Task: estimate the DFT-LDA result for trigonal Ga6Al2TeSe7 (P3m1, trigonal) (+0.5% biaxial strain in the (10-10) plane).
Answer: mean electron mass 0.12 m_e

Task: estimate the r²SCAN result for rock-salt MgS (Fm-3m).
Answer: mean electron mass 0.35 m_e

Task: estimate the DFT-LDA result for trigonal TiSn2S6 (P-3m1, trigonal) (-2.4% biaxial strain in the (0001) plane) (remark: doubtful: the gap is so narrow that the bands may be inverted).
Answer: mean electron mass 0.70 m_e

Q: What does DFT-LDA give for hexagonal ordered W0.5Mo0.5Se2 (P-6m2, hexagonal) (-1.6% biaxial strain in the (0001) plane)?
A: The mean electron mass is 0.42 m_e.

Q: What does GGA-PBE give for rhombohedral Zn3InGaO6 (R3m, rhombohedral) (+3% uniaxial strain along [0001], other dimensions held)?
A: The mean electron mass is 0.15 m_e.
When unstrained Zn3InGaO6 (R-3m) is measured, the electron mass is 0.2 m_e (Seebeck coefficient against carrier density).

Q: What does GGA-PBE give for orthorhombic BaPbSn2O6 (Pmm2, orthorhombic) (+1% biaxial strain in the (100) plane)?
A: The mean electron mass is 0.21 m_e.

Q: What does PBE+D3(BJ) give for Sr2OS (R-3m)?
A: The mean electron mass is 0.44 m_e.

Task: estimate the vdW-DF result for rhombohedral LaGa5Al2O12 (R3, rhombohedral).
Answer: mean electron mass 0.30 m_e

Task: estimate the DFT-LDA result for trigonal CdMnTe2 (P3m1, trigonal) (remark: not the ground state; doubtful: the gap is so narrow that the bands may be inverted).
Answer: mean electron mass 0.99 m_e

Task: estimate the revPBE result for rutile tin dioxide.
Answer: mean electron mass 0.16 m_e
Experiment gives it an electron mass of 0.3 m_e (density-of-states).

Task: estimate the optB88-vdW result for orthorhombic sodium molybdate (Na2MoO4) (Cmcm, orthorhombic) (remark: doubtful).
Answer: mean electron mass 5.02 m_e

Task: estimate the GGA-PBE result for cubic strontium titanate (-1.5% uniaxial strain along [111]).
Answer: mean electron mass 0.56 m_e
In experiments on SrTiO3 (Pm-3m), the electron mass is 1.5 mₑ (a cyclotron mass, at a low temperature, by quantum oscillations, on electron-doped single crystals).

Q: What does GGA-PBEsol give for orthorhombic K4ZrCO6 (Imm2, orthorhombic)?
A: The mean electron mass is 0.58 m_e.

Task: estimate the GGA-PBEsol result for KScSTe (Pmm2) (remark: doubtful).
Answer: mean electron mass 1.59 m_e

Q: What does WC give for trigonal MgPb2S2Se (P3m1, trigonal)?
A: The mean electron mass is 0.52 m_e.

Q: What does GGA-PBEsol give for triclinic Cd4AsPCl2 (P1, triclinic) (remark: doubtful: the gap is so narrow that the bands may be inverted)?
A: The mean electron mass is 0.09 m_e.